Calculated properties

| compound | symmetry | system | theory | result | experiment |
|---|---|---|---|---|---|
| cubic Pb2HfTaO6 | Fm-3m | - | PBEsol | density ρ 10.65 g/cm^3; average nearest-neighbour interatomic distance 2.187 Å; lattice constant a 8.154 Å; mean distance between the hafnium site and the 6 closest atoms 2.073 Å | - |
| monoclinic TiPtSe4 | P2/m | - | rVV10 | density ρ 6.815 g/cm^3; average nearest-neighbour interatomic distance 2.588 Å; lattice constant a 5.860 Å; b-axis lattice constant 3.720 Å; lattice constant c 6.247 Å; conventional-cell β 91.11 ° | - |
| tetragonal LaFe2P2 | I4/mmm | - | PBE | density ρ 6.473 g/cm^3; average nearest-neighbour interatomic distance 2.401 Å; lattice constant a 3.828 Å; lattice constant c 10.95 Å; mean distance between the phosphorus site and the 4 closest atoms 2.211 Å | a = 3.838, c = 11.006 Å (295 K) |
| cubic barium hexaboride (BaB6) | Pm-3m | - | r2SCAN | density ρ 4.320 g/cm^3; average nearest-neighbour interatomic distance 1.954 Å; lattice constant a 4.267 Å; mean distance between the barium site and the 24 closest atoms 3.143 Å | density = 4.26 g/cm³ (CaB6 type), a = 4.28 Å (CaB6 type, X-ray diffraction) |
| cubic dicopper oxide (Cu2O) | Pn-3m | under uniaxial strain of +2% in the [110] direction | PBEsol | density ρ 6.198 g/cm^3; average nearest-neighbour interatomic distance 1.840 Å; shortest O–neighbor distance in the first coordination shell 1.839 Å; longest O bond length in the first coordination shell 1.841 Å; mean lateral strain ε_lat -0.998 % | unstrained Cu2O (cuprite, Pn-3m): density = 6.15 g/cm³ (298 K, calculated from X-ray cell) |
| CsCl-type ScRu | - | under uniaxial strain of -2.4% in the [001] direction | PBE | density ρ 7.418 g/cm^3; average nearest-neighbour interatomic distance 2.770 Å; shortest Ru–neighbor distance in the first coordination shell 2.770 Å; longest Ru bond length in the first coordination shell 2.770 Å; mean lateral strain ε_lat 0.665 % | unstrained ScRu (B2, Pm-3m): density = 7.4 g/cm³ |
| rhombohedral TaVC2 | R-3m | - | PBE | density ρ 10.40 g/cm^3; average nearest-neighbour interatomic distance 2.154 Å; lattice constant a 3.082 Å; lattice constant c 14.90 Å; mean distance between the tantalum site and the 6 closest atoms 2.203 Å | - |
| Al2PCl | P3m1 | - | rev-vdW-DF2 | density ρ 1.784 g/cm^3; average nearest-neighbour interatomic distance 2.494 Å; lattice constant a 3.860 Å; lattice constant c 34.74 Å; mean distance between the aluminum site and the 3 closest atoms 2.494 Å | - |
| orthorhombic strontium stannate (SrSnO3) | Cmcm | external pressure of 7.5 GPa | PBE | density ρ 6.433 g/cm^3; average nearest-neighbour interatomic distance 2.154 Å; minimum distance from Sn to any other atom 2.056 Å | SrSnO3 (orthorhombic, Pnma) at ambient pressure: density = 6.56 g/cm³ (powder, X-ray density) |
| Mo2SSe3 | P3m1 | - | r2SCAN+D3(BJ) | density ρ 6.448 g/cm^3; average nearest-neighbour interatomic distance 2.485 Å; lattice constant a 3.267 Å; lattice constant c 12.84 Å; mean distance between the molybdenum site and the 6 closest atoms 2.494 Å | - |
| tetragonal CuZnO2 | P4/nmm | - | rev-vdW-DF2 | density ρ 5.412 g/cm^3; average nearest-neighbour interatomic distance 1.974 Å; lattice constant a 3.896 Å; lattice constant c 6.506 Å; mean distance between the copper site and the 4 closest atoms 1.967 Å | - |
| tetragonal LuNi2Si2 | I4/mmm | - | PBEsol | density ρ 8.202 g/cm^3; average nearest-neighbour interatomic distance 2.408 Å; lattice constant a 3.870 Å; lattice constant c 9.424 Å; mean distance between the lutetium site and the 18 closest atoms 3.072 Å | - |